When TlCuHfS3 (Pnma) is calculated with r²SCAN's bands fitted to HSE06's (with spin-orbit coupling), the Eg of the adopted band structure in HSE06 with spin-orbit interaction is 1.69 eV.

When Tc4C (R-3m) is calculated with DFT-r2SCAN, the density is 10.73 g cm⁻³, the ΔE vs. competing phases is 90 meV/atom, the cohesive energy is 6.49 eV/atom and the density of states at the Fermi level is 0.63 per eV per atom.

We ran DFT-r2SCAN on MnPd2 (Immm) and found that its ΔHf is -0.41 eV/atom.

When 1T-iridium ditelluride is calculated with r²SCAN+D4, the net spin moment is 0.00 μ_B/atom.

When aluminium nitride (F-43m) is calculated with DFT-r2SCAN, the ΔHf is -1.62 eV/atom. Measurements on AlN (wurtzite, P63mc) find a formation enthalpy of -318.4 kJ/mol (300 K).

We ran r²SCAN+U with the gap of HSE06, with independent particles on CuNbO3 (R3c) and found that its film extinction coefficient at 248 nm is 0.62 and its film refractive index at 248 nm is 2.58.

We ran G₀W₀@r²SCAN, with spin-orbit coupling where it matters, averaged at 300 K, over all directions on TlBa2NbO6 (R-3m) and found that its G0W0 avg. electron mass m* is 0.55 m_0.

We ran r²SCAN, intrinsic part, bands filled at 300 K on L10 PtHg (remark: two meshes differ by 24) and found that its σSH (r2SCAN, spin ∥ spin current) is 20 ħ/e S/cm.

We ran DFT-r2SCAN on TlPb2LaSnSe4S (R3m) and found that its calculated minimum vertical gap between the valence and conduction bands is 0.86 eV.

We ran DFT (LDA) on Mg5In2Ga (I4/mcm) and found that its cell volume per atom is 20.9 Å³ per atom.

We ran DFT-r2SCAN on the (01-12) surface plane of TiV2O3 (P-3m1) and found that its work function Φ is 2.71 eV.

We ran DFT-r2SCAN on Pt7Ga (Fm-3m) and found that its density is 19.67 g cm⁻³, its ΔE vs. competing phases is 14 meV/atom, its cohesive energy is 5.55 eV/atom and its density of states at the Fermi level is 1.25 per eV per atom.

We ran DFT-r2SCAN on MgTa2B6 (R-3m) and found that its cell volume per atom is 9.1 Å³ per atom.

When Be3Sc2Th3O12 (Ia-3d) is calculated with DFT-r2SCAN, the net spin moment is 0.00 μ_B/atom.

When PoO(SeO3) (Pmc21) is calculated with HSE06, on the structure from r²SCAN+rVV10, the ion-clamped dielectric constant from the HSE06 hybrid functional is 4.68.

When Rb3Ag2GaSe4 (P21/c) (temperature: 300) is calculated with Boltzmann equation in PET-MAD, on a structure that the potential relaxed and DFT didn't, the isotropic average of the lattice thermal conductivity κl at 300 K from MLP-based BTE calculations is 0.27 W/(m K), the largest principal value of the lattice thermal conductivity tensor at 300 K (machine learning interatomic potential, phonon BTE) is 0.29 W/(m K), the lattice contribution to the thermal conductivity at 300 K, minimized over direction (Boltzmann equation, ML interatomic potential) is 0.25 W/(m K), the ratio of maximum to minimum directional lattice thermal conductivity at 300 K from the Boltzmann transport equation with a machine learning interatomic potential is 1.14, the orientation-averaged phonon thermal conductivity at 300 K excluding phonon-isotope scattering (BTE with MLIP force constants) is 0.27 W/(m K) and the average phonon broadening relative to mode frequency at 300 K from the BTE with a machine-learning force field is 6.56 %.

We ran r²SCAN+U on FeGaAl2O6 (R3) and found that its bulk modulus is 237 GPa.

We ran DFT-r2SCAN on GeSi8As7 (P2/m) and found that its net spin moment is 0.00 μ_B/atom.

When chalcopyrite lithium gallium ditelluride (gap: G0W0, wavelength: 248, period: 100, width: 30, height: 150) is calculated with r²SCAN+rVV10 with the gap of G₀W₀@r²SCAN, with independent particles, the film refractive index at 248 nm is 2.99 and the film extinction coefficient at 248 nm is 1.49.

We ran DFT-r2SCAN on KCuO2 (Pmmm) and found that its ΔHf is -1.13 eV/atom.

We ran DFT-r2SCAN on Lu2BC2 (I4/mmm) and found that its electrical resistivity at 300 K is 23.0 micro-ohm cm.

When Pd4Cu3H3 (I4mm) is calculated with r²SCAN+rVV10, the density is 10.16 g cm⁻³ and the ΔE vs. competing phases is 22 meV/atom.

We ran r²SCAN+U on copper(II) selenite (Pbca) and found that its cell volume per atom is 12.9 Å³ per atom. Measurements on CuSeO3 (P-1) find a volume of 13.20 Å³/atom (diffraction).

When the (310) surface plane of Li3LaTi2Nb2O12 (Pn-3) is calculated with DFT-r2SCAN (remark: perhaps lowered by a distortion), the surface energy γ is 1.30 J/m^2.